Calculated properties

We ran r2SCAN+rVV10 on the (0001) surface of rhombohedral calcium indium sulfide [R-3m] and found that its γ_surf is 0.13 J m⁻². We ran r2SCANh on monoclinic Li3Pr4ScMo8O32 [C2] and found that its volume is 12.8 A^3/atom. We ran a search for surface states (r2SCAN) on monoclinic ordered ZnTe0.5S0.5 [Cm] (remark: may differ on a face or cut of like energy) and found that its calculated intrusion of empty surface bands into the bulk gap is 0.00 eV, its calculated energy by which filled surface states extend into the bandgap is 0.00 eV and its calculated total in-gap energy width of surface states is 0.00 eV. When the (332) surface of tetragonal Nb2B [I4/mcm] is calculated with DFT (r2SCAN), the E_vac − EF is 4.19 eV. We ran r2SCAN+rVV10 on beta-NaFeO2-type zinc germanium dinitride and found that its volume is 11.3 A^3/atom. When it is measured, the volume is 11.40 Å³/atom (diffraction). We ran DFT-PBEsol on Ti3CuC2 MAX phase and found that its B0 is 170 GPa. When CrB-type YCo (elements: metals) is calculated with DFT (r2SCAN), the minimum site-exchange energy of two unlike atoms is 3.13 eV. We ran r2SCAN+rVV10 on rhombohedral AgIn31P31I [R3m] and found that its formation energy per atom is -0.33 eV per atom. We ran DFT (r2SCAN) on rhombohedral MgFe7Sc15InS32 [R3m] and found that its calculated band gap is 0.30 eV. We ran DFT (r2SCAN) on Gd2HfO5 [Pnma] and found that its volumetric mass density is 8.09 g/cm³, its decomposition energy (negative if stable) is 49 meV/atom and its cohesion energy is 7.31 eV per atom. When the (001) surface of Ca2CuO3 [Immm] is calculated with DFT (r2SCAN) (remark: on (001), nearest to Ca and O), the r2SCAN dissociative adsorption energy of NH3 (adjacent fragments) is -0.17 eV. When the (11-23) surface of Ca6RhCu5As6 [P-62m] is calculated with DFT (r2SCAN), the γ_surf is 1.04 J m⁻². We ran r2SCAN+rVV10 on Pd2ScTe4 [P-3m1] and found that its volumetric mass density is 7.68 g/cm³, its decomposition energy (negative if stable) is 90 meV/atom, its cohesion energy is 3.94 eV per atom and its density of states at the Fermi level is 0.53 per eV per atom. We ran optB86b-vdW on Bi5HgO5(NO3)4F3 [P1] and found that its volumetric mass density is 6.83 g/cm³ and its decomposition energy (negative if stable) is 48 meV/atom. When a neutral Y vacancy in tetragonal CaY2Se4 [I-42d] is calculated with r2SCAN+rVV10, the change in net magnetic moment per vacancy is 0.00 μ_B. We ran r2SCAN+rVV10, with faces that a learned potential relaxed and DFT didn't on tetragonal Rh2InP2 [I4/mmm] (face: (0 0 1)) and found that its E_form of a 5 nm particle from MLFF-relaxed slabs not re-relaxed in DFT is -0.313 eV per atom.